Calculated properties

1. NiBiO₄(110) surface [I4₁md, no. 109], 9.5 Å film: r2SCAN ionisation energy 6.86 eV
2. TaNb₂Co₉, (0001)-oriented slab, about 12 Å thick (on the ordered crystal's own axes), with Pt for the outermost Co: HSE06 (remark: doubtful) work function 5.38 eV
3. Ag₅Al₃, (100)-oriented slab, about 9 Å thick ({103} on the underlying tetragonal axes), with Au for the outermost Ag: LDA calculated electronic band gap 0.00 eV
4. Ti₃In [Pm-3m, no. 221], neutral In_{Ti}, 32-atom cell: r2SCAN+SOC density of electronic states g(E) within roughly 0.4 eV on either side of the Fermi level 1.229 states/eV per atom
5. Fe₂Co₂PtNi(10-10) surface [P-3m1, no. 164], 7.0 Å film: HSE06 (remark: doubtful: the cells may differ in a second way, such as a distortion that only some of them made, so their differences needn't come from the stated change) net spin moment 1.89 μB per atom
6. Zr₃GeO₈ [Fmm2, no. 42], H_{O} (4-fold site), 1 in 16: optB88-vdW net spin magnetization integrated over the cell 1 μ_B, maximum local spin moment 0.236 μ_B
7. Pd₃In [P6₃/mmc, no. 194]: MS-PBEl (remark: doubtful: it includes the strain energy of another functional's geometry) enthalpy of formation -0.44 eV per atom; vs measured: Pd3In (I4/mmm): formation enthalpy -212.6 kJ/mol (powder, 320 K, liquid-tin solution calorimetry)
8. CaLa₂As₂(100) surface [P4/mbm, no. 127], 4.0 Å film: r2SCAN+D3(BJ) density of electronic states g(E) within roughly 0.2 eV on either side of the Fermi level 1.305 states/eV per atom
9. HfZr₄Zn₅(110) surface [P4/mmm, no. 123], 9.3 Å film: r2SCAN work function 4.11 eV
10. Pt₂Ni₂GeSi [P4mm, no. 99], neutral V_{Si}, 24-atom cell, from the pure elements: PBEsol formation enthalpy 3.21 eV
11. Pt2CuAl [I4/mmm], (100) surface, 9.9 Å film: r2SCAN work function 4.93 eV
12. UPdIn [P31m, no. 157], neutral V_{U}, 27-atom cell: PBEsol mean outward NN displacement Δr around the defect -0.025 Å, maximum change in position of a host atom 0.461 Å
13. Cs₃Ag₃As₂ [R-3m, no. 166]: HSE06 enthalpy of formation -0.42 eV per atom
14. NiAgCu₂In₈ [C222, no. 21]: PBEsol density of electronic states g(E) within roughly 0.4 eV on either side of the Fermi level 0.392 states/eV per atom
15. YAgSnTe₃(110) surface [P2₁/m, no. 11], 7.6 Å film: r2SCAN ionisation energy 5.20 eV
16. Th₂S₂SeH₂, Ce_{Th} in a sheet, 12.5% Ce: HSE06 thickness excluding van der Waals radii 7.251 Å, mean dopant-site bond length (CN = 3) 2.271 Å, relative change in area per atom -0.710 %
17. SnGe5 [Pmm2], neutral Ge vacancy (site 7 of 7), 24-atom cell: r2SCAN+SOC density of electronic states g(E) within roughly 0.4 eV on either side of the Fermi level 0.253 states/eV per atom
18. ZrTi2VN4 [R-3m], (11-20) surface, 4.5 Å film: r2SCAN γ_surf 2.76 J/m2
19. Hf₅C₄N(001) surface [I4/m, no. 87], 4.6 Å film: r2SCAN+SOC density of electronic states g(E) within roughly 0.2 eV on either side of the Fermi level 0.242 states/eV per atom
20. InGeS₃, Te_{S} in a sheet, 16.7% Te: PBEsol (remark: doubtful) E_vac − E_CBM 4.63 eV
21. Rb₂RhF₆ [P-3m1, no. 164], neutral V_{Rb}, 27-atom cell, from the pure elements: PET-OMat-S (machine-learned potential) formation enthalpy 4.79 eV
22. Zr3TiO [Pm-3m]: SG4 density of electronic states g(E) within roughly 0.4 eV on either side of the Fermi level 0.918 states/eV per atom
23. In3Al4P2As5 [Cm]: HSE06 average distance between Al and its 4 nearest neighbours 2.460 Å
24. Au₃Sn₂Ge₂(001) surface [C2/m, no. 12], 18.7 Å film: rev-vdW-DF2 density of electronic states g(E) within roughly 0.2 eV on either side of the Fermi level 0.382 states/eV per atom